nickel germanate (Fd3̄m) by PBE+U -> largest spin moment on one atom 1.780 μB [measured: ordered moment 2.2 μB (cubic, for Ni, 4.2 K)]
IrCuAl (F-43m) by DFT-LDA -> formation energy 0.0 eV per atom
AlBNP (P3m1) by GGA-PBEsol -> shear modulus (Hill average) 114.8 GPa, Young's modulus (Hill average) 281.5 GPa, elastic constant C11 369.5 GPa, elastic constant C12 85.23 GPa, elastic constant C13 60.30 GPa
Ta₂Ti₂CN₃ (Cm) by DFT-LDA -> density of states within about 0.2 eV of the Fermi level 0.489 states/eV per atom
Pb₂ZnI₆ (P3m1), at the lattice parameters of Pb₂CdI₆ by r²SCAN -> calculated band gap 1.9 eV
SbB2P3 (Cmcm) by MACE-MPA-0 (machine-learned potential) (remark: doubtful: it includes the strain energy of another functional's geometry) -> formation energy 0.3 eV per atom
RuIr3Ni2Si3 (P3m1) by MACE-MPA-0 (machine-learned potential) -> lowest optical phonon at the zone centre (negative if imaginary) 38.74 cm⁻¹
Mg6S3SeTe2 (P3m1) by HSEsol -> calculated band gap 2.3 eV
epsilon-ZrH2 (I4/mmm) by GGA-PBE -> volume 9 Å³ per atom [measured: volume 9.13 Å³/atom (diffraction)]
ZrPtSi₂ (Pmma) by DFT-LDA -> formation energy -0.7 eV per atom
zirconium titanate (P4̄m2), under 4 GPa by GGA-PBE (remark: doubtful) -> mean electron effective mass 1.04 electron masses
Sn5O6 (P21/c), -1% uniaxial strain along [001] by PBE+D3(BJ) -> volume 17 Å³ per atom